DFT results

r2SCAN predicts that rhombohedral SrNiGe₂ [R3̄m] has an enthalpy of formation of -0.54 eV per atom.
PBEsol gives orthorhombic Mg₅S₃TeSe [Imm2] an enthalpy of formation of -1.27 eV per atom.
r2SCAN predicts that Hf4SeSTe6 [P3m1] (remark: doubtful: it includes the strain energy of another functional's geometry) has an enthalpy of formation of -1.15 eV per atom.
r2SCAN+SOC gives trigonal La₃BiS₂ [P3̄m1] (remark: doubtful: it includes the strain energy of another functional's geometry) an enthalpy of formation of -2.01 eV per atom.
PBEsol gives Sr2ZrO4 [Pbam] an enthalpy of formation of -3.20 eV per atom.
optPBE-vdW predicts that Mn4GaGe [Cmcm] (remark: doubtful: it includes the strain energy of another functional's geometry) has an enthalpy of formation of 0.11 eV per atom.
SCAN+rVV10 gives rhombohedral Hf₂TaSe₆ [R3̄] an enthalpy of formation of -1.21 eV per atom.
PBEsol predicts that rhombohedral ZrNbFeCo₃ [R3m] has an enthalpy of formation of -0.26 eV per atom.
PET-OMat-S (machine-learned potential) predicts that hexagonal Sc₆RuGa₂ [P6̄2m] has an enthalpy of formation of -0.45 eV per atom.
PET-OMat-S (machine-learned potential) predicts that tetragonal LaIr₂Al₂ [P4/nmm] has an enthalpy of formation of -0.90 eV per atom.
Measurements on NbSn0.3333 (alloy, Pm-3n) find a formation enthalpy of -21.59 kJ/mol (298 K, Knudsen effusion mass spectrometry at high temperature). PBEsol gives A15 Nb₃Sn [Pm3̄n] an enthalpy of formation of -0.22 eV per atom.
optB86b-vdW gives tetragonal YRuSi [P4/nmm] (remark: doubtful: it includes the strain energy of another functional's geometry) an enthalpy of formation of -0.82 eV per atom.
PET-MAD-S 1.6 (machine-learned potential) predicts that rhombohedral LiYPo₂ [R3̄m] has an enthalpy of formation of -1.23 eV per atom.
r2SCAN gives monoclinic Cu₂ZnSiO₄ [C2/m] an enthalpy of formation of -1.61 eV per atom.
PET-OMat-S (machine-learned potential) predicts that monoclinic HfZrVS₆ [Cm] (remark: doubtful: it includes the strain energy of another functional's geometry) has an enthalpy of formation of -1.27 eV per atom.
HSE06 predicts that rhombohedral Pd₂Sn₄Sb [R3̄m] (remark: doubtful: it includes the strain energy of another functional's geometry) has an enthalpy of formation of -0.31 eV per atom.
PET-OMAD-S (machine-learned potential) gives triclinic Ag₂AlGaSTe₃ [P1] an enthalpy of formation of -0.33 eV per atom.
PBEsol gives rhombohedral AgMnSe₂ [R3m] (remark: not the ground state) an enthalpy of formation of -0.22 eV per atom.
HSE06 predicts that Pd2NiGe4 [R-3m] (remark: doubtful: it includes the strain energy of another functional's geometry) has an enthalpy of formation of -0.29 eV per atom.
optB88-vdW gives monoclinic NbWGe₂Si₂ [C2/m] (remark: doubtful: it includes the strain energy of another functional's geometry) an enthalpy of formation of -0.05 eV per atom.
r2SCAN+rVV10 gives orthorhombic FeP₄ [C222₁] an enthalpy of formation of -0.35 eV per atom.
r2SCAN predicts that Cs2NaVO4 [P21/m] has an enthalpy of formation of -2.39 eV per atom.
MACE-MPA-0 (machine-learned potential) predicts that monoclinic Cs₃RbAg₂PAs [Pm] has an enthalpy of formation of -0.33 eV per atom.
r2SCAN predicts that Ag4C4N4TeS3 [Pm] has an enthalpy of formation of 0.22 eV per atom.
PBEsol predicts that Cs4TeSe5 [Cm] has an enthalpy of formation of -0.85 eV per atom.
PBEsol gives Cs3KAu4 [Im-3m] an enthalpy of formation of -0.15 eV per atom.
r2SCAN+D3(BJ) predicts that rhombohedral SrMg₂Ag₂Sn₂ [R3̄m] (remark: doubtful: it includes the strain energy of another functional's geometry) has an enthalpy of formation of -0.39 eV per atom.
PET-MAD-S 1.6 (machine-learned potential) predicts that tetragonal RhCu₈ [I4/mmm] has an enthalpy of formation of 0.01 eV per atom.
r2SCAN+rVV10 gives Mo4S2Te3Se3 [Pm] an enthalpy of formation of -0.63 eV per atom.
LDA gives monoclinic NbW₃Ni₄Ge₄ [Pm] (remark: doubtful: it includes the strain energy of another functional's geometry) an enthalpy of formation of -0.22 eV per atom.
MACE-MPA-0 (machine-learned potential) gives Hf2TiCrC4 [C2/m] an enthalpy of formation of -0.65 eV per atom.
HSE06 predicts that orthorhombic Hg₂ZnS₃ [Cmc2₁] has an enthalpy of formation of -0.48 eV per atom.